{"compound": "tetragonal TiCuKN2", "space_group": "P-4m2", "system": "ε_biax = +1% in the (001) plane", "method": "PET-OMAD-S (machine-learned potential)", "cell volume per atom [Å³ per atom]": 16}
{"compound": "tetragonal Al4CuRh", "space_group": "I422", "system": "under uniaxial strain of +2% in the [110] direction", "method": "MACE-MPA-0 (machine-learned potential)", "cell volume per atom [Å³ per atom]": 15}
{"compound": "B1 AlN", "system": "under uniaxial strain of -1% in the [111] direction", "lab value": "unstrained AlN (P63mc): volume 10.43 Å³/atom (diffraction)", "method": "SevenNet-l3i5 (machine-learned potential)", "cell volume per atom [Å³ per atom]": 8}
{"compound": "tetragonal SnHfS4", "space_group": "P-4m2", "system": "3 GPa", "method": "GGA-PBE", "cell volume per atom [Å³ per atom]": 21}